TPSSh gives GaTlK₂F₆ in #148 a computed largest Eg near the Fermi energy of 5.702 eV and a computed HOMO-LUMO gap of 5.702 eV.
hybrid DFT (HSE06) gives Ti₂ZrHf₂S₁₀ in #156 a computed largest Eg near the Fermi energy of 1.086 eV and a computed HOMO-LUMO gap of 1.086 eV.
r2SCAN+D3(BJ)-ATM gives neutral interstitial Cu in Al₆GaYN₈ in #111 (32-atom simulation cell) a computed largest Eg near the Fermi energy of 2.914 eV and a computed HOMO-LUMO gap of 0.000 eV.
DFT (r2SCAN) predicts that triclinic CaGe₂O₅ has a computed largest Eg near the Fermi energy of 3.468 eV and a computed HOMO-LUMO gap of 3.468 eV.
Measurements on undoped BaZr0.5Sn0.5O3 (alloy, Pm-3m) find a band gap of 4.2 eV (UV-vis diffuse reflectance at room temperature). N12 predicts that a neutral Zr-on-Sn antisite in Ba2ZrSnO6 in Fm-3m (40-atom cell) has a computed largest Eg near the Fermi energy of 4.021 eV and a computed HOMO-LUMO gap of 4.021 eV.
Experimentally, undoped Ga2Se3 (β, Cc) has a band gap of 1.98 eV (300 K, indirect, optical absorption). DFT (PBEsol) gives Nb replacing Ga (site 2 of 2) in monoclinic Ga₂Se₃ (substituted fraction x = 1/12) (remark: doubtful) a computed largest Eg near the Fermi energy of 0.605 eV.
When undoped ZnO (wurtzite, P63mc) is measured, the band gap is 3.4 eV (300 K). hybrid DFT (HSE06) gives a neutral Zn self-interstitial in ZnO in #61 (32-atom simulation cell) a computed largest Eg near the Fermi energy of 1.651 eV and a computed HOMO-LUMO gap of 1.651 eV.
r2SCAN+D4 gives the neutral Cu vacancy in CuBSSe in #24 (32-atom simulation cell) a computed largest Eg near the Fermi energy of 2.024 eV and a computed HOMO-LUMO gap of 0.000 eV.
hybrid DFT (HSE06) predicts that Pb replacing Ag in stannite CdAg₂GeSe₄ (substituted fraction x = 1/10) has a computed largest Eg near the Fermi energy of 1.016 eV and a computed HOMO-LUMO gap of 0.000 eV.
In the lab, undoped CaMoO4 (tetragonal scheelite, I41/a) shows a band gap of 3.79 eV (powder, UV-vis diffuse reflectance). CAM-B3LYP+SOC predicts that W substituting for Mo (site 1 of 2) in CaMoO4 in C2/m (12.5% W) (remark: doubtful: the cell isn't fully relaxed) has a computed largest Eg near the Fermi energy of 8.909 eV and a computed HOMO-LUMO gap of 8.909 eV.
SOGGA predicts that Ga₂MnS₃Te in #1 has a computed largest Eg near the Fermi energy of 0.871 eV and a computed HOMO-LUMO gap of 0.871 eV.
M06-SX predicts that neutral interstitial F in TiHf₂GeO₈ in #10 (24-atom simulation cell) has a computed largest Eg near the Fermi energy of 2.290 eV, a computed HOMO-LUMO gap of 1.538 eV, a total magnetization of the cell of 1 μ_B and a highest spin magnetic moment among all atomic sites of 0.355 μ_B.
N12-SX predicts that a neutral S vacancy (site 4 of 4) in ZrSnPt2S8 in P-3m1 (36-atom cell) has a computed largest Eg near the Fermi energy of 0.728 eV and a computed HOMO-LUMO gap of 0.728 eV.
revPBE0 gives C replacing O (next to 1 Sn) in Ruddlesden-Popper SnBa₂O₄ in #139 (C doping level: 25%) a computed largest Eg near the Fermi energy of 2.244 eV, a computed HOMO-LUMO gap of 2.244 eV, a total magnetization of the cell of 2 μ_B and a highest spin magnetic moment among all atomic sites of 0.772 μ_B.
HSE12 predicts that Cl replacing F (2-fold site) in YBaF₅ in #15 (substituted fraction x = 1/20) has a computed largest Eg near the Fermi energy of 8.940 eV and a computed HOMO-LUMO gap of 8.940 eV.
DFT-LDA predicts that S replacing O (5-fold site) in orthorhombic perovskite NbKO₃ (S doping level: 16.7%) has a computed largest Eg near the Fermi energy of 0.891 eV and a computed HOMO-LUMO gap of 0.891 eV.
r2SCAN+D3(BJ)-ATM predicts that Mo₂TiS₃Se₃ in #8 has a computed largest Eg near the Fermi energy of 0.480 eV and a computed HOMO-LUMO gap of 0.177 eV.
hybrid DFT (HSE06) gives neutral interstitial H in PtSrO₃ in #63 (30-atom simulation cell) a computed largest Eg near the Fermi energy of 1.279 eV, a computed HOMO-LUMO gap of 0.797 eV, a total magnetization of the cell of 1 μ_B and a highest spin magnetic moment among all atomic sites of 0.305 μ_B.
When undoped Ti3La4O12 (R-3) is measured, the band gap is 3.95 eV (powder, diffuse reflectance onset). hybrid DFT (HSE06) predicts that Hf replacing Ti (site 2 of 2) in Ti₃La₄O₁₂ in #148 (substituted fraction x = 1/6) has a computed largest Eg near the Fermi energy of 4.592 eV and a computed HOMO-LUMO gap of 4.592 eV.
DFT (PBEsol) gives a neutral Rb-on-Au antisite in RbKAuP in Ama2 (32-atom cell) a computed largest Eg near the Fermi energy of 0.630 eV and a computed HOMO-LUMO gap of 0.630 eV.
HSE12s predicts that SnPb₆S₃Se₄ in #1 has a computed largest Eg near the Fermi energy of 0.374 eV and a computed HOMO-LUMO gap of 0.374 eV.
hybrid DFT (HSE06) predicts that Sb replacing Se (site 1 of 3) in Cs₂GeSe₃ in #12 (substituted fraction x = 1/18) has a computed largest Eg near the Fermi energy of 1.459 eV, a computed HOMO-LUMO gap of 1.459 eV, a total magnetization of the cell of 1 μ_B and a highest spin magnetic moment among all atomic sites of 0.371 μ_B.
DD-r2SCANH gives a neutral O vacancy (next to 5 Mg and 1 Zn) in Mg6CdZnO8 in Cmmm (32-atom cell) a computed largest Eg near the Fermi energy of 3.789 eV and a computed HOMO-LUMO gap of 3.789 eV.
DFT (PBEsol) predicts that a neutral Mg self-interstitial in Zn₃CdMgO₅ in #8 (30-atom simulation cell) has a computed largest Eg near the Fermi energy of 0.707 eV and a computed HOMO-LUMO gap of 0.707 eV.